Calculated properties

DyRh2Sn intermetallic (I4/mmm, tetragonal) / PBEsol, at 300 K with vibrations / PBEsol volume at 300 K including vibrational effects 17.71 Å³/atom
Br2IIn3 (Cmcm, orthorhombic) / r2SCAN, of the electrons alone / refraction index 2.818 / n_max − n_min 0.326
NaSbTe2 (R-3m) / HSE06 / net spin moment 0.0 μB per atom
palladium lead hydride Pd3PbH (Pm-3m, cubic) / r2SCAN / net spin moment 0.0 μB per atom
4Hb-Se2Ta, wavelength: 633, thickness: 200 / r2SCAN, from the optical spectrum / intraband plasma energy ħω_p 3.22 eV
I2NbO (C2, monoclinic) / r2SCAN+D4 / volumetric mass density 5.44 g/cm3 / decomposition energy (negative if stable) -38 meV per atom
strontium platinum phosphide SrPtP (P6_3/mmc, hexagonal) / PBEsol, fully quasi-harmonic / fully quasi-harmonic average linear thermal expansivity at 300 K using the PBEsol functional 10.9 10⁻⁶/K
ThCoC2 (Amm2) / r2SCAN / compression modulus 196 GPa
CaAuIn (F-43m), wavelength: 633, thickness: 10 / PBE, for the best-conducting or the mean polarisation / lowest plasmon energy (best-conducting or mean polarization) 6.45 eV
rubidium sulfide Rb2S (Pnma, orthorhombic) / r2SCAN+rVV10 / volume 34 Å³/atom [measured: Rb2S (Fm-3m): volume = 37.31 Å³/atom (diffraction)]
Sr2H2(BH4)I (R3m) / r2SCAN / volumetric mass density 2.97 g/cm3 / cohesive energy (E_coh) 3.19 eV per atom
MgSeO4 (Cmcm) / r2SCAN+rVV10 / volume 12 Å³/atom